First-principles data

## chalcopyrite zinc germanium arsenide
MS2 results
elastic constant C33: 110 GPa
elastic constant C44: 57.6 GPa
elastic constant C66: 56.6 GPa

## rutile MnF2 (space group P42/mnm)
PBE+D3 results
remark: D3 may have made this false
static dielectric constant: 9

## Ba4B11O20F (space group Cmc21)
optB88-vdW results
volume: 12 Å³ per atom
lab value: volume 12.04 Å³/atom (296 K, diffraction)

## indium(III) telluride (In₂Te₃) (space group Imm2, no. 44)
BEEF-vdW results
theoretical least direct gap: 0.14 eV
lab value: In2Te3 (F-43m): smallest direct gap 1.14 eV (298 K)

## rock salt ytterbium monosulfide
B3LYP results
remark: of the electrons alone, at long wavelengths
refractive index: 2.42
birefringence: 0.000

## cubic iron(II) disulfide
rVV10 results
elastic constant C33: 362 GPa
elastic constant C44: 102 GPa
elastic constant C66: 102 GPa
lab value: C44 114 GPa (pyrite, single crystal, 298 K)

## orthorhombic arsenic(V) oxide
LAK results
lattice constant a: 4.663 Å
lattice constant b: 8.483 Å
lattice constant c: 8.750 Å
lab value: a = 4.626, b = 8.45, c = 8.646 Å (diffraction, on the paper's own axes)

## aluminium oxychloride (AlOCl) (space group Pmmn, no. 59)
revTPSS results
remark: it relaxed far from the starting structure
formation energy: -2.4 eV per atom
lab value: formation enthalpy -794.8 kJ/mol, or -2.746 eV/atom (powder, 298 K, solution calorimetry)

## TlTaS₃ (space group Pnma, no. 62), r2SCAN-optimized structure
HSE06 with spin-orbit coupling results
theoretical band gap: 1.1 eV
lab value: optical gap 0.78 eV (at an unstated temperature)

## BaAg2SnS4 (space group I222)
MS2 results
volume: 25 Å³ per atom
lab value: volume 24.78 Å³/atom (diffraction)

## LuFe₂O₄ (space group R-3m, no. 166)
vdW-DF3-opt2 results
lattice constant a: 3.404 Å
lattice constant c: 25.110 Å
lab value: a = 3.441, c = 25.239 Å (polycrystal, laboratory XRD)

## sillenite bismuth silicon oxide
rVV10 results
elastic constant C33: 123 GPa
elastic constant C44: 25.4 GPa
elastic constant C66: 25.4 GPa
lab value: C44 24.7 GPa (cubic, single crystal, 298 K)

## Tl₂BiP₂S₇ (space group C2/c, no. 15), geometry optimized at the r²SCAN+rVV10 level
mBJ results
theoretical band gap: 2.6 eV

## frankdicksonite (barium fluoride)
vdW-DF2 results
elastic constant C33: 85.6 GPa
elastic constant C44: 22.7 GPa
elastic constant C66: 22.7 GPa
lab value: C44 25.3 GPa (frankdicksonite, single crystal, 298 K)

## bcc Fe (space group Im-3m)
MS2 results
volume: 11 Å³ per atom
lab value: volume 11.64 Å³/atom (10 K, diffraction)

## body-centered cubic niobium
LAK results
elastic constant C33: 226 GPa
elastic constant C44: 14.2 GPa
elastic constant C66: 14.2 GPa
lab value: C44 28.7 GPa (single crystal, 300 K)